DFT results

wurtzite cadmium monosulfide, at 2 GPa by PET-OMat-S (machine-learned potential) => average lattice thermal conductivity at 300 K 13.09 W m⁻¹ K⁻¹, κ_ph(300 K) perpendicular to the c axis 12.39 W m⁻¹ K⁻¹, lattice thermal conductivity κ_L along c at 300 K 14.47 W m⁻¹ K⁻¹, mean phonon thermal conductivity κ_ph at 300 K, excluding phonon-isotope scattering 13.77 W m⁻¹ K⁻¹ [measured: CdS (P63mc) at ambient pressure: thermal conductivity 20 W/(m K) (283 K, handbook value); CdS (greenockite, P63mc) at ambient pressure: thermal conductivity 14 W/(m K) (in the basal plane), thermal conductivity 16 W/(m K) (along c)]
zinc-blende SiGe (F-43m), at 1.5 GPa by PET-OMat-S (machine-learned potential) => average lattice thermal conductivity at 300 K 117.9 W m⁻¹ K⁻¹, mean phonon thermal conductivity κ_ph at 300 K, excluding phonon-isotope scattering 162.1 W m⁻¹ K⁻¹
rock-salt CaS (Fm-3m), at 1 GPa by PET-OMAD-S (machine-learned potential) => average lattice thermal conductivity at 300 K 27.06 W m⁻¹ K⁻¹, mean phonon thermal conductivity κ_ph at 300 K, excluding phonon-isotope scattering 28.76 W m⁻¹ K⁻¹
rhombohedral ordered In0.5Al0.5N (R3m), +0.8% biaxial strain in the (0001) plane by PET-OMAD-S (machine-learned potential) => average lattice thermal conductivity at 300 K 67.35 W m⁻¹ K⁻¹, κ_ph(300 K) perpendicular to the c axis 72.11 W m⁻¹ K⁻¹, lattice thermal conductivity κ_L along c at 300 K 57.85 W m⁻¹ K⁻¹, mean phonon thermal conductivity κ_ph at 300 K, excluding phonon-isotope scattering 68.00 W m⁻¹ K⁻¹